DFT results

Nb2OsNiSn2 in I-42d was studied in DFT (LDA) (remark: doubtful: it includes the strain energy of another functional's geometry), where its formation energy equals -0.25 eV per atom.

tetragonal Li5PTe in No. 123 was studied in MS0, where its volume equals 16.6 Å³ per atom.

cubic Zn4SSe3 in No. 215 (under 2 GPa) was studied in DFT-HSE06, where its computed smallest direct gap equals 2.719 eV.

Within DFT-r2SCAN, trigonal Al3AsSb2 in No. 156 ((0001) biaxial strain, ε = -2.4%) (remark: doubtful: two programs disagree under PBEsol) is found to have a lattice thermal conductivity along the c axis at 300 K of 35.42 W/(m K).

rhombohedral La2SrSnO6 in No. 148 was studied in PBEsol+D3(BJ), where its formation energy equals -2.96 eV per atom.

Ti2Pt2GeSi in R3m was studied in DFT-r2SCAN, where its electron effective mass equals 0.57 electron masses.

monoclinic Al4NPAs2 in No. 6 was studied in GFN1-xTB (tight binding), where its volume equals 18.9 Å³ per atom.

CrTe2 in Pa-3 was studied in DFT (LDA), where its magnetic moment equals 0.86 μB per atom. Experimentally, CrTe2 (P-3m1) has a saturation moment per atom of 0.5667 μB.